Simulation summary

mBJ predicts that CdZn3O4 in P-43m has a calculated band gap of 2.1 eV. Experiment gives CdZn3O4 (alloy, P63mc) a band gap of 2.46 eV (film, near-band-edge luminescence). r2SCAN+rVV10 gives FeMo₂ in P3̄m1, no. 164 (P3̄m1 ordered phase, 67% dissimilar pairs) (remark: doubtful: it includes the strain energy of another functional's geometry) a ΔE relative to the P3̄m1 ordered structure (50% unlike pairs) of 35.41 meV atom⁻¹. DFT (PBEsol) gives AgTlI₂ in I4/mcm, no. 140 (ε_biax = -0.5% in the (001) plane) (remark: without LO-TO splitting) an ω_max(Γ) of 138 cm-1. HSE06 hybrid DFT gives M'-yttrium tantalate in P2/c, no. 13 (ε_biax = -1.5% in the (001) plane) a calculated minimum direct band gap of 6.024 eV. Measurements on unstrained YTaO4 (C2/c) find a band gap of 5.0 eV (transmittance). vdW-DF-C09 predicts that AlGaHfMoO₈ in Cm, no. 8 (ε_biax = +2.4% in the (010) plane) (remark: doubtful) has a hole effective mass m_h* harmonically averaged over directions of 5.150 m_e. DFT (PBE) predicts that Sn₄S₅SeTe₂ in Cm, no. 8 (ε_biax = +1.5% in the (010) plane) (remark: doubtful: the average over energy may be far from the value at the Fermi level itself, and can even change the other way) has a density of states within about 0.4 eV of the Fermi energy of 0.189 states/eV per atom. DFT (PBE) predicts that Ba₂Mn₂Sb₂O in P6₃/mmc, no. 194 (-0.5% [0001] uniaxial strain) has an a of 4.748 Å, a lattice constant c of 20.01 Å, a theoretical density of 5.476 g/cm³, a mean nearest-neighbour distance of 2.571 Å, a smallest first-neighbour distance of oxygen of 2.009 Å and a longest O–X distance (X = first-shell neighbor) of 2.009 Å. When unstrained Ba2Mn2Sb2O (P63/mmc) is measured, a = 4.71, c = 20.04 Å. DFT (PBEsol) gives ordered Zr₀.₅Ti₀.₅Se₂ in P2₁/m, no. 11 a ΔH_f of -1.2 eV/atom.